Simulation summary

AgAlCoPt [P4mm] | SevenNet-l3i5 (machine-learned potential) | volume per atom 14.2 Å³/atom
AlGa5N6 [P3m1], +2.4% isotropic strain within the (0001) plane | PET-OMAD-S (machine-learned potential) | volume per atom 11.6 Å³/atom
Cd3SSe5Zn3 [P3m1] | PET-OMAD-S (machine-learned potential) | volume per atom 24.6 Å³/atom
Al3AsInP3 [Cm] | PET-OMat-S (machine-learned potential) | volume per atom 22.8 Å³/atom
Cu [Fm-3m] | LDA | volume per atom 10.9 Å³/atom; vs observed: volume = 11.81 Å³/atom (diffraction)
LuO3Y [P3m1] | PBEsol | volume per atom 12.9 Å³/atom
CoAlF5 [Immm] | MACE-MPA-0 (machine-learned potential) | volume per atom 12.0 Å³/atom
AlMo6Pt [Pm-3] | r2SCAN | volume per atom 15.4 Å³/atom
Be2Pb2As3P [R3m] | PBEsol | volume per atom 22.5 Å³/atom
Pb4S3Se2Sn [I4mm], uniaxial [100] strain of -0.5% | r2SCAN | volume per atom 27.5 Å³/atom
Fe2Pd9Pt [P4/mmm] | PBEsol | volume per atom 14.2 Å³/atom
O3-NaO2Rh, +1.5% isotropic strain within the (0001) plane | MACE-MPA-0+D3(BJ) (machine-learned potential) | volume per atom 11.1 Å³/atom; vs observed: unstrained NaO2Rh (R-3m): volume = 10.75 Å³/atom (diffraction)